Crystal  Space group  System  Method  Remark  Result  experiment
SnGeO4  Cmmm  -2% biaxial strain in the (001) plane  rigid-ion Morse (force field)  without LO-TO splitting  maximum zone-center phonon frequency (no LO-TO splitting) 966 cm⁻¹  -
MnLiS2  R-3m  -2.25% biaxial strain in the (10-10) plane  PET-OMat-S (machine-learned potential)  not the ground state  strain energy 0.143 meV/atom; direction-averaged in-plane stress σip (positive for tension) -0.530 GPa  -
VZn3  Pm-3m  -  DFT-PBE  -  elastic stiffness coefficient c44 88.53 GPa; Hill-averaged Poisson ratio 0.264; speed of sound (longitudinal, polycrystalline) 5.333 km/s; S-wave velocity of the polycrystalline material 3.022 km/s; Debye temperature ΘD from the average sound velocity 416.0 K  -
Hf2ScKO6  Amm2  -  MACE-MPA-0+D3(BJ) (machine-learned potential)  -  volume 13.8 Å3/atom  -
WTiSSe3  P3m1  -  SevenNet-0 (machine-learned potential)  doubtful: it includes the strain energy of another functional's geometry  formation energy per atom -0.87 eV per atom  -
WNbTe4  -  ultrathin sheet, +3% uniaxial strain along a shortest lattice vector, other dimensions held  revPBE  -  calculated energy band gap 0.00 eV  -
PbRh6Ge  P-6m2  +2.4% biaxial strain in the (0001) plane  DFT-PBE  -  cell parameter a 5.763 Å; c 4.367 Å; density 11.86 g cm⁻³; mean nearest-neighbour distance 2.733 Å; shortest Rh–neighbor distance in the first coordination shell 2.717 Å; first-shell Rh bond distance (max.) 3.046 Å  -
HgBr2  -  ultrathin sheet  PBE+D3(BJ)  doubtful  hole eff. mass (directional harmonic avg.) 1.376 m_0  -
Mo2WS6  Cm  +3% biaxial strain in the (001) plane  PBE+D3(BJ)  -  volume 18.0 Å3/atom  -
PbFCl-type BiOBr  -  +1.6% biaxial strain in the (001) plane  DFT (LDA)  -  effective mass of electrons 0.42 m_0  -
Pd  -  -  PW91  -  elastic stiffness coefficient c44 62.94 GPa  C44 72 GPa (single crystal)
InGaSe2  -  sheet  PBEsol+D3  without LO-TO splitting  maximum zone-center phonon frequency (no LO-TO splitting) 276 cm⁻¹  -
WN  P63mc  -  DFT-PBEsol  -  bulk modulus 322 GPa  WN (P-6m2): bulk modulus 342 GPa (powder, hydrostatic volume compression)
MoWS2Se2  P3m1  -  SCAN  doubtful: it includes the strain energy of another functional's geometry  formation energy per atom -0.74 eV per atom  -
NbW2MoS8  P3m1  at 4 GPa  rev-vdW-DF2  -  cell parameter a 3.171 Å; c 23.53 Å; density 6.588 g cm⁻³; mean nearest-neighbour distance 2.415 Å  -
ScTaO4  P-4m2  at 10 GPa  GLLB-SC  -  calculated Eg^dir 5.253 eV  -
S  Pm-3m  +1.5% uniaxial strain along [111], other dimensions held  DFT-PBE  -  DOS near EF (about ±0.2 eV) 0.479 states/eV per atom; avg. Fermi velocity vF 14.56 10⁵ m/s  -
AsTe  Fm-3m  -1% biaxial strain in the (001) plane  SevenNet-l3i5 (machine-learned potential)  -  strain energy 2.764 meV/atom; direction-averaged in-plane stress σip (positive for tension) -1.704 GPa  -
Cu2PbSnS5  P3m1  at 2 GPa  DFT (LDA)  -  DOS near EF (about ±0.2 eV) 0.591 states/eV per atom  -
Hg3Cd3S5Se  Cm  -  mBJ  -  effective mass of electrons 0.16 m_0  -
SnTiBa2O6  P4mm  -1% biaxial strain in the (001) plane  rigid-ion Morse (force field)  doubtful  volume 13.3 Å3/atom  -
AlGa2N2As  P3m1  -  WC  -  DOS near EF (about ±0.2 eV) 0.150 states/eV per atom  -
SnS  Pnma  -1.5% biaxial strain in the (100) plane  DFT-PBEsol  -  cell parameter a 11.22 Å; cell parameter along the b axis 3.927 Å; c 4.164 Å; density 5.460 g cm⁻³; mean nearest-neighbour distance 2.628 Å; shortest S–neighbor distance in the first coordination shell 2.628 Å  SnS (Pnma): a = 11.201, b = 3.988, c = 4.332 Å (powder XRD, on the paper's own axes); unstrained SnS (Pnma): density 5.08 g/cm³ (288 to 298 K)
Ag  Im-3m  -  DFT (LDA)  -  volume 16.2 Å3/atom  Ag (Fm-3m): volume 17.05 Å³/atom (293 K, diffraction)
Sn3SiO8  Cmmm  -  DFT-PBE  -  cell parameter a 6.595 Å; cell parameter along the b axis 6.614 Å; c 6.214 Å; density 6.275 g cm⁻³; mean nearest-neighbour distance 1.929 Å; shortest O–neighbor distance in the first coordination shell 1.841 Å  -
Ta2CuAgO6  R32  -  MACE-MPA-0 (machine-learned potential)  -  elastic stiffness coefficient c44 74.67 GPa; Hill-averaged Poisson ratio 0.323; speed of sound (longitudinal, polycrystalline) 5.690 km/s; S-wave velocity of the polycrystalline material 2.908 km/s; Debye temperature ΘD from the average sound velocity 424.6 K  -
Ge7Sn  P3m1  -1.5% biaxial strain in the (0001) plane  DFT-PBE  -  volume 24.8 Å3/atom  -
MoCrTi4N6  C2/m  +3.6% uniaxial strain along [100], other dimensions held  CHGNet 0.3.0 (machine-learned potential)  -  strain energy 10.32 meV/atom; uniaxial stress (+ tensile, − compressive) 9.822 GPa  -
Sn6GeSi9  R3m  -1% uniaxial strain along [11-20]  DFT-PBE  -  volume 25.9 Å3/atom  -
Zr3CrN4  C2/m  at 10 GPa  DFT-PBEsol  doubtful  largest atomic spin magnetic moment 1.825 Bohr magnetons  -
CrAlHfN3  I4mm  -  WC  -  DOS near EF (about ±0.2 eV) 0.171 states/eV per atom; spin polarization near the Fermi level -42.00 %; largest atomic spin magnetic moment 2.223 Bohr magnetons  -
ReWS4  Cm  +1.5% biaxial strain in the (100) plane  r2SCAN+D3(BJ)  -  volume 18.2 Å3/atom  -